r²SCAN+rVV10 run on OsAsP (P2/m) finished: volume per atom = 15.8 Å^3/atom
r2SCAN run on Hf3Te (I-4) finished: shear modulus μ = 44 GPa, Young's modulus of elasticity = 118 GPa
r²SCAN+rVV10 run on CoAsS (P2_13) finished: net magnetic moment μ = 0.00 Bohr magnetons per atom
Boltzmann equation in PET-MAD, on a structure that the potential relaxed and DFT didn't run on YVO4 (I4_1/amd), temperature: 300, grain: 20 finished: directionally averaged lattice contribution to the thermal conductivity at 300 K (MLFF + BTE) = 9.04 W m-1 K-1, MLIP-BTE lattice thermal conductivity κ_L in the best-conducting direction at 300 K = 12.71 W m-1 K-1, LTC in the most thermally resistive direction at 300 K from the phonon Boltzmann equation with MLIP force constants = 7.21 W m-1 K-1, highest-to-lowest directional ratio of lattice thermal conductivity κ_l at 300 K obtained by solving the BTE with a machine learning potential (MLP) = 1.76, mean phonon thermal conductivity κ_ph at 300 K for isotopically pure material (Boltzmann transport, machine-learned force field) = 9.06 W m-1 K-1, average fractional linewidth Γ/ω at T = 300 K from the phonon BTE with an ML potential = 1.85 % [measured: thermal conductivity 8.9 W/(m K) (in the basal plane, 295 K, quasi-one-dimensional flash method)]
r2SCAN run on KPb (I4_1/acd) finished: K_0 = 13 GPa
the Boltzmann equation for a metal (on r²SCAN's electron-phonon coupling, with PBEsol's spin-orbit correction) run on Ta5Si3N (P6_3/mcm) finished: r2SCAN electron mean free path at 300 K, including any spin-orbit correction = 5.4 nm, intrinsic (phonon-limited) resistivity ρ_e-ph at T = 300 K (r²SCAN plus SOC correction, if any) = 40.96 μΩ-cm, ρ(300 K) for 8 nm × 8 nm wire (r2SCAN, SOC-corrected where applicable) = 39.0 μΩ-cm, electron Drude lifetime τ_D at T = 300 K from r2SCAN, with spin–orbit correction if any = 9.7 fs, r2SCAN electrical resistivity anisotropy ratio (max/min, including any SOC correction) = 1.95, r2SCAN electron-phonon resistivity at 300 K in the lowest-resistivity direction, including any SOC correction = 27.67 μΩ-cm
Meep, on r²SCAN+rVV10 with the gap of HSE06 run on Cu3In3O8 (P2_1/c) finished: 365 nm extinction ratio as a wire-grid polarizer = 9.6 dB, wire-grid polarizer transmittance at 365 nm = 72 %
r²SCAN+rVV10 run on PrCu2Si2 (I4/mmm) finished: formation energy = -0.63 eV per atom